{"compound": "TiCs₂F₄Cl₂", "space_group": "C2/m", "method": "DSH", "computed band gap [eV]": 8.11}
{"compound": "MgHg3Te4", "space_group": "Amm2", "method": "revPBE0", "computed band gap [eV]": 1.14}
{"compound": "NaScIn2Cl6", "space_group": "R3", "method": "r2SCAN+SOC", "computed band gap [eV]": 3.29}
{"compound": "SrH₂SeS", "space_group": "P3m1", "method": "CAM-B3LYP", "computed band gap [eV]": 7.04}
{"compound": "3R-GaAgO₂", "system": "+1% [112̄0] uniaxial strain", "method": "GLLB-SC", "computed band gap [eV]": 1.58, "experiment": "unstrained GaAgO2 (3-layer polytype, R-3m): band gap = 2.5 eV (powder, diffuse reflectance)"}
{"compound": "Bi₃GaIn₂", "space_group": "I4̄m2", "system": "same cell size and shape as In₂GaSb₃", "method": "HSE", "computed band gap [eV]": 0.00}
{"compound": "PtNiCa₂N", "space_group": "P4/mmm", "method": "HSE", "computed band gap [eV]": 0.00}
{"compound": "K₂CsAs", "space_group": "Fm3̄m", "method": "HSEsol", "computed band gap [eV]": 1.45}